Calculated properties

| Compound | Symmetry | Theory | Remark | Atomic volume [Å³ per atom] | measured |
|---|---|---|---|---|---|
| BiIn2SbTe6 | Cm, No. 8 | PET-OMat-S+D3(BJ) (machine-learned potential) | - | 31.1 | - |
| Zn8SeS3Te4 | I-4m2 | Stillinger-Weber (force field) | - | 24.6 | - |
| Zn2CdHgSe4 | P-42m | DFT (LDA) | - | 24.3 | - |
| In3AsSb2 | Imm2, No. 44 | PBE+D3 | - | 33.6 | - |
| In3AlAs4 | Cm | DFT-PBE | - | 28.0 | - |
| ordered Ga0.6Al0.4Sb | Imm2, No. 44 | DFT-PBEsol | - | 28.9 | - |
| Sb4Se2STe3 | P1, No. 1 | PBE+D3(BJ) | - | 28.6 | - |
| rubidium palladium telluride (Rb2Pd3Te4) | Fddd, No. 70 | DFT-PBE | - | 33.3 | - |
| CaF2-type NiSi2 | - | DFT-r2SCAN | - | 13.0 | volume = 13.17 Å³/atom (diffraction) |
| cobalt nickel silicide (Co2NiSi6) | I4/mmm, No. 139 | SevenNet-l3i5 (machine-learned potential) | - | 12.9 | - |
| ordered In0.4Al0.6Sb | R3m, No. 160 | DFT-PBEsol | - | 31.2 | - |
| TiSiGe | P2/c | DFT-r2SCAN | - | 14.9 | - |
| ordered In0.5Ga0.5Te | P-6m2, No. 187 | r²SCAN+D3(BJ) | - | 33.2 | - |
| indium aluminum gallium telluride (In5AlGa2Te8) | C2, No. 5 | DFT (LDA) | - | 28.3 | - |
| Ba3SiO5 | I4/mcm, No. 140 | SevenNet-0 (machine-learned potential) | - | 17.3 | volume = 16.62 Å³/atom (diffraction) |
| GeC3Si12 | I-4m2, No. 119 | PET-MAD-S 1.6 (machine-learned potential) | - | 16.1 | - |
| Eu2SeS | P4/mmm | MACE-MPA-0 (machine-learned potential) | - | 27.0 | - |
| TiGe2O6 | C2, No. 5 | DFT (LDA) | - | 14.0 | - |
| ordered NaCl0.2Br0.8 | I4/mmm, No. 139 | DFT-PBE | - | 26.7 | - |
| Sn3SiGe2C2 | Cmm2, No. 35 | DFT-PBE | - | 20.4 | - |
| YSb2O4Br | P4/mmm, No. 123 | DFT-r2SCAN | - | 16.3 | - |
| ordered Cd0.5Zn0.5 | Pm-3m, No. 221 | DFT-PBEsol | - | 17.9 | - |
| titanium vanadium germanide (TiVGe2) | Pmm2, No. 25 | DFT-PBEsol | - | 14.8 | - |
| 1T-PtSe2 | P-3m1, No. 164 | rev-vdW-DF2 | - | 21.3 | volume = 20.18 Å³/atom (diffraction) |
| titanium tantalum molybdenum silicide (TiTaMoSi6) | P2, No. 3 | PET-OMAD-S (machine-learned potential) | - | 13.8 | - |
| TiRu2 intermetallic | I4_1/amd, No. 141 | DFT-PBEsol | - | 14.0 | - |
| Mg3CdSSeTe2 | Pmm2, No. 25 | DFT-PBEsol | doubtful | 28.9 | - |
| lithium indium gallium oxide (Li2InGaO4) | P-3m1, No. 164 | PBE+D3 | - | 12.4 | - |
| BiFeO3 | R3c | DFT-PBEsol | not the ground state | 11.5 | volume = 12.40 Å³/atom (10 K, diffraction) |
| Ba2HfZrO6 | P4/mmm | PET-MAD-S 1.6 (machine-learned potential) | - | 14.7 | - |
| FePtNi2 intermetallic | Pmmm, No. 47 | EAM (force field) | - | 11.5 | - |
| AlGa3PAs3 | Pm | DFT (LDA) | - | 21.6 | - |